Calculated properties

Q: What does r2SCAN meta-GGA give for Cd4BeTe5 (R3m) (-1% axial strain in the [0001] direction)?
A: The energy relative to the unstrained cell is 0.627 meV/atom and the uniaxial stress, positive in tension is -0.613 GPa.

Q: What does GGA-PBEsol give for Cs4H4S2TeSe (Cm)?
A: The mean electron mass is 0.43 electron masses.

Q: What does GGA-PBEsol give for Zr2Te3SeCl4 (Cm) (+4.5% shear strain between [100] and [010]) (remark: doubtful: it relaxed to a cell whose proportions differ from the given one's by over 8%)?
A: The energy relative to the unstrained cell is 4.301 meV/atom and the shear stress is 1.095 GPa.

Task: estimate the r2SCAN meta-GGA result for InBiTe2 (C2/m).
Answer: elastic Debye temperature 115.9 K

Task: estimate the GGA-PBEsol result for CsRb3Pd2Te4 (C2) (remark: doubtful).
Answer: mean electronic relative permittivity 7.575 and long-wavelength refractive index (mean over directions) 2.752

Task: estimate the r2SCAN meta-GGA result for VRhGe (F-43m).
Answer: density 7.890 g/cm³, mean distance to the nearest neighbour 2.492 Å, lattice constant a 5.756 Å and mean distance from the Rh site to its 8 nearest neighbours 2.492 Å

Task: estimate the PET-OMAD-S (machine-learned potential) result for La2Au3Ga (Pmm2) (on the lattice of Sr2Au3Ga) (remark: without LO-TO splitting).
Answer: top optical phonon 193 cm⁻¹

Q: What does GGA-PBEsol give for BaAl2ZrO6 (P-3m1) (remark: without LO-TO splitting)?
A: The top optical phonon is 953 cm⁻¹.

Task: estimate the r2SCAN meta-GGA result for BaCrSO (P2_1/m).
Answer: volume 19.9 Å³ per atom

Q: What does GGA-PBEsol give for Mn2N (Pnnm)?
A: The net moment is 1.16 μB per atom.

Task: estimate the rVV10 result for W3MoS3Se5 (P3m1) ((0001) biaxial strain, ε = +1%).
Answer: energy relative to the unstrained cell 2.811 meV/atom and mean in-plane stress, positive in tension 2.186 GPa

Task: estimate the GGA-PBEsol result for AuCu4In (F-43m).
Answer: lowest optical phonon at the zone centre (negative if imaginary) 71.26 cm⁻¹, electron-phonon coupling constant λ 0.390 and electrons' mean free path at 300 K 10.44 nm

Task: estimate the DSH result for CaSnN2 (P4/nmm).
Answer: calculated band gap 1.84 eV
In experiments on CaSnN2 (R-3m), the band gap is 2.3 eV (UV-vis diffuse reflectance).

Task: estimate the r2SCAN meta-GGA result for LuScTi4Co6 (I4/mmm) (pressure: 7.5 GPa).
Answer: lattice constant a 4.231 Å, lattice constant c 18.32 Å, density 7.743 g/cm³, mean distance to the nearest neighbour 2.554 Å, shortest distance from Co to its first shell of neighbours 2.494 Å and longest distance from Co to its first shell of neighbours 2.992 Å

Task: estimate the rVV10 result for Hf2ZrS4Te2 (P3m1) (pressure: 2 GPa) (remark: without LO-TO splitting).
Answer: top optical phonon 313 cm⁻¹

Task: estimate the HSE06 hybrid DFT result for RhCu5 (P2/m).
Answer: density of states within about 0.4 eV of the Fermi level 0.295 states/eV per atom

Q: What does PET-MAD-S 1.6 (machine-learned potential) give for Be3Mg2CdSe6 (C2)?
A: The shear modulus (Hill average) is 28.54 GPa, the Young's modulus (Hill average) is 73.80 GPa, the highest zone-centre vibration of the computed cell is 506.0 cm⁻¹, the energy of mixing from BeMgSe2 and BeCdSe2 in the P-4m2 structure is 0.085 meV/atom, the Poisson's ratio (Hill average) is 0.293 and the longitudinal speed of sound in a polycrystal is 4.814 km/s.

Q: What does r2SCAN meta-GGA give for InAlBi2 (P-4m2)?
A: The volume is 35.3 Å³ per atom.

Q: What does GGA-PBEsol give for Co4ZrTaSi4 (Cmmm)?
A: The density of states within about 0.2 eV of the Fermi level is 0.463 states/eV per atom.

Task: estimate the GGA-PBEsol result for KCP (Cc).
Answer: calculated band gap 2.53 eV

Task: estimate the GGA-PBEsol result for AgCu2SiS4 (I-42m).
Answer: bulk modulus 87 GPa

Q: What does HSE06 hybrid DFT give for CrCo2GaC (P4/mmm) (remark: doubtful)?
A: The volume is 11.5 Å³ per atom.

Task: estimate the HSE06 hybrid DFT result for MgPb4Te3SSe (Cm).
Answer: density 7.391 g/cm³, mean distance to the nearest neighbour 2.960 Å, lattice constant a 14.71 Å, lattice constant b 4.375 Å, lattice constant c 10.90 Å and β of the conventional cell 120.4 °

Q: What does PET-MAD-S 1.6 (machine-learned potential) give for HfSn3O8 (C222)?
A: The mean lattice thermal conductivity at 300 K is 17.23 W/(m K) and the mean lattice thermal conductivity at 300 K with a single isotope of each element is 17.51 W/(m K).

Task: estimate the PBEsol+SOC result for Mn3PtN (P-4m2).
Answer: net moment 0.00 μB per atom

Task: estimate the PBEsol on HSE06 bands with spin–orbit coupling result for Sc3GaN4 (Cmmm) ((010) biaxial strain, ε = -1%).
Answer: electron mobility at 300 K (mean over directions) 359.2 cm²/(V s), electron mobility at 300 K (in the strained plane, on average) 500.2 cm²/(V s), electron mobility at 300 K (normal to the strained plane) 77.10 cm²/(V s), hole mobility at 300 K (mean over directions) 178.7 cm²/(V s), hole mobility at 300 K (in the strained plane, on average) 225.4 cm²/(V s) and hole mobility at 300 K (normal to the strained plane) 85.09 cm²/(V s)

Task: estimate the GW (G₀W₀@r2SCAN) result for In4GaP5 (R3m) (lattice parameters set to In4GaAs5 values).
Answer: calculated band gap 0.70 eV
In experiments on unstrained Ga0.2In0.8P (alloy, F-43m), the band gap is 1.54 eV (single crystal, 300 K, direct, absorption).

Q: What does SG4 give for Mg2La3Zn (Cmmm)?
A: The energy of formation is -0.15 eV per atom.

Q: What does GGA-PBEsol give for Mn8FeCoGa2 (P-1) (remark: doubtful)?
A: The energy of formation is -0.07 eV per atom.

Q: What does MACE-MPA-0 (machine-learned potential) give for In3AlNP3 (Cm) (+1.8% shear strain between [001] and [010]) (remark: without LO-TO splitting)?
A: The top optical phonon is 488 cm⁻¹.

Task: estimate the HSE06 hybrid DFT result for Ta2FeCoPt4 (Cmmm) (lattice parameters set to Ta2FeCoNi4 values) (remark: doubtful: it relaxed to a cell whose proportions differ from the given one's by over 8%).
Answer: net moment 0.53 μB per atom

Task: estimate the r2SCAN+SOC result for RhCu2Ga (P4/mmm) (+1% uniaxial strain along [110]).
Answer: volume 12.7 Å³ per atom